Calculated properties

ordered Hf$_{0.5}$Ti$_{0.5}$O$_2$(001) surface (C2/m), slab thickness = 12.9 Å; r2SCAN; ionization energy: 7.00 eV
ordered Hf$_{0.75}$Ti$_{0.25}$Se$_2$, neutral Se-on-Hf antisite (Se$_{\mathrm{Hf}}$) in a sheet, 36-atom host supercell; HSE06; ionization energy: 6.04 eV
trirutile zinc antimonate(100) surface, slab thickness = 4.7 Å; rev-vdW-DF2; ionization energy: 8.12 eV
B$_4$N$_3$P(11$\bar{2}$0) surface (P3m1), slab thickness = 6.7 Å; LDA; ionization energy: 4.83 eV
CdBiO2Cl, neutral Cd vacancy in a sheet, 20-atom cell; SCAN; ionization energy: 7.02 eV
NbAlN$_2$Br$_2$ (Pm), two-dimensional crystal, 2-layer slab; HSE06@PBE (remark: doubtful); ionization energy: 6.12 eV
ordered Mg$_{0.5}$Zn$_{0.5}$O(11$\bar{2}$0) surface (R3m), slab thickness = 8.2 Å; PBEsol; ionization energy: 5.60 eV
PbGeO$_3$ (lead metagermanate) (C2/m), (001) slab, slab thickness = 6.7 Å; LDA; ionization energy: 6.09 eV
ordered Sn$_{0.25}$Si$_{0.75}$(001) surface (Cmcm), film thickness: 8.0 Å, termination: H; PBEsol; ionization energy: 4.66 eV
InGa2AlP4 (Cm), (010) surface, 9.9 Å film; PBE; ionization energy: 5.40 eV
W2MoS3Se3 (Cm), sheet, 2 layers; HSE06@PBE (remark: doubtful); ionization energy: 5.07 eV
HfPbS$_3$(010) surface (Pnma), slab thickness = 5.7 Å; PBE; ionization energy: 5.76 eV
Ga$_3$Sb$_2$P(010) surface (Imm2), slab thickness = 18.7 Å; PBE+D3(BJ); ionization energy: 4.46 eV
zinc-blende indium(III) antimonide(110) surface (F$\bar{4}$3m), slab thickness = 13.8 Å; revPBE; ionization energy: 4.32 eV; vs expt.: ionisation energy 4.77 eV (single crystal, (110) face, 300 K, p-type, 5e14 cm-3, photoelectric emission)
wurtzite cadmium telluride(11$\bar{2}$0) surface, slab thickness = 9.3 Å; PBE; ionization energy: 5.44 eV; vs expt.: CdTe (F-43m): ionisation energy 5.8 eV
beta-silicon carbide(110) surface, film thickness: 9.2 Å, termination: H; WC; ionization energy: 5.06 eV
BAs (boron arsenide) (P6$_3$/mmc), two-dimensional crystal, 1 layer thick; r2SCAN; ionization energy: 5.12 eV
NbCuO$_3$(100) surface (C2/m), slab thickness = 7.6 Å; AM05; ionization energy: 5.77 eV
ordered In$_{0.8}$Ga$_{0.2}$P(11$\bar{2}$0) surface (R3m), slab thickness = 8.2 Å; r2SCAN; ionization energy: 5.49 eV
ordered Mg$_{0.5}$Zn$_{0.5}$Se(10$\bar{1}$0) surface (P6$_3$mc), slab thickness = 3.6 Å; PBE0@PBE; ionization energy: 7.07 eV
InGa3Se4, Hg substituting for In in a sheet, 1 in 4; r2SCAN (remark: doubtful); ionization energy: 5.72 eV
Cd$_2$SnO$_4$ (cadmium orthostannate), slab model of the (010) surface, approximately 10 Å thick, with Ge on the outermost Cd sites; PBE; ionization energy: 5.93 eV
MgV2O6 (C2/m), (110) surface, 12.7 Å film; LDA; ionization energy: 7.61 eV
GaNO$_4$(100) surface (I$\bar{4}$), slab thickness = 6.8 Å; HSE06@PBE; ionization energy: 8.55 eV
ordered Ga$_{0.2}$Al$_{0.8}$Sb(11$\bar{2}$0) surface (R3m), slab thickness = 4.3 Å; PBEsol; ionization energy: 5.09 eV
ThOS (thorium oxysulfide) (P4/nmm), (100) slab, slab thickness = 9.8 Å; TPSS; ionization energy: 4.88 eV
Al$_4$GeO$_8$(001) surface (C2/m), slab thickness = 22.9 Å; PBE; ionization energy: 6.58 eV
InGa2P2As (Cm), (010) surface, 8.0 Å film; HSE06@PBE; ionization energy: 5.60 eV
ZnTe (zinc telluride) (F$\bar{4}$3m), (110) slab, slab thickness = 10.7 Å; HSE06@PBE; ionization energy: 5.63 eV; vs expt.: ionisation energy 5.76 eV ((110) face)
beta-silicon nitride(0001) surface (P6$_3$/m), slab thickness = 4.4 Å; PBEsol+D3(BJ); ionization energy: 5.89 eV
ordered Sn$_{0.5}$Ge$_{0.5}$(11$\bar{2}$0) surface (R$\bar{3}$m), film thickness: 8.8 Å, termination: H; PBEsol; ionization energy: 4.38 eV
vacancy-ordered double perovskite rubidium hexachlorostannate(111) surface, slab thickness = 5.8 Å; PBEsol; ionization energy: 6.92 eV